| formula | space group | lab value | method | result |
|---|---|---|---|---|
| ZnCuTlS2 | No. 119 | - | r²SCAN+rVV10 | lowest optical vibration 35 cm⁻¹; highest vibration at Γ, with the longitudinal shift 295 cm⁻¹; frequency of Cu in step with its own copies 103 cm⁻¹ |
| GeSb2Se4 | No. 166 | - | r²SCAN+rVV10 | density 5.85 g/cm³; energy above competing phases 30 meV/atom; cohesive energy 3.17 eV/atom |
| Ba2ZnO2I2 | C2/m | - | r²SCAN+rVV10 | net moment 0.00 μB/atom |
| Hg2As3Br | C2/c | - | DFT-r2SCAN | electronic permittivity 11.72 |
| Al2MgO4 spinel | No. 227 | volume = 9.87 Å³/atom (diffraction) | DFT-r2SCAN | volume 9.4 Å³/atom |
| rock-salt ScSb | - | volume = 25.14 Å³/atom (diffraction) | DFT-r2SCAN | volume 25.5 Å³/atom |
| La2NBrCl2 | No. 15 | - | DFT-r2SCAN | volume 26.0 Å³/atom |
| NaAsSe2 | No. 15 | NaAsSe2 (Pc): band gap = 1.75 eV (powder, optical absorption edge) | DFT-HSE06 | calculated band gap 1.66 eV |